Computed values

## UFe2Si2 (I4/mmm)
r²SCAN results
remark: doubtful
atomic volume: 14.5 Å^3/atom

## CaSSe₃Sr (Aem2)
SevenNet-l3i5 (machine-learned potential) results
atomic volume: 25.4 Å^3/atom

## Al₆C₅NTi₁₂ (P-31m)
rMS-RPBEl results
atomic volume: 13.9 Å^3/atom

## CoNb₄Ru₅ (C2/m)
r²SCAN results
atomic volume: 15.0 Å^3/atom

## Pb2SBr2 (R-3m)
r2SCAN+rVV10 results
atomic volume: 31.3 Å^3/atom

## AuHfNb (P4/nmm)
SevenNet-0 (machine-learned potential) results
atomic volume: 19.1 Å^3/atom

## IrPtCo6Ni2 (Pm)
PET-OMat-S (machine-learned potential) results
atomic volume: 12.0 Å^3/atom

## LaYS3 (P21/m)
HSE results
atomic volume: 25.0 Å^3/atom

## AuH₂Li (R-3m)
GGA-PBEsol results
atomic volume: 10.1 Å^3/atom

## AgSe₂Y (P-42₁m)
GGA-PBEsol results
atomic volume: 23.4 Å^3/atom

## CuMnSrTe₃ (P2₁/m)
MACE-MPA-0 (machine-learned potential) results
atomic volume: 28.1 Å^3/atom

## Co₈Cu (I4/mmm)
SevenNet-l3i5 (machine-learned potential) results
atomic volume: 11.0 Å^3/atom

## Al₂CoCu₇ (Pm)
PET-OMat-S (machine-learned potential) results
atomic volume: 12.3 Å^3/atom

## CaCs₂Se₂ (Ibam)
r²SCAN results
atomic volume: 42.3 Å^3/atom

## MgS (F-43m)
HSE results
atomic volume: 22.7 Å^3/atom
observed: MgS (Fm-3m): volume 17.61 Å³/atom (diffraction)

## B₂CS₃Zr₆ (C2/m)
PET-OMat-S (machine-learned potential) results
atomic volume: 16.2 Å^3/atom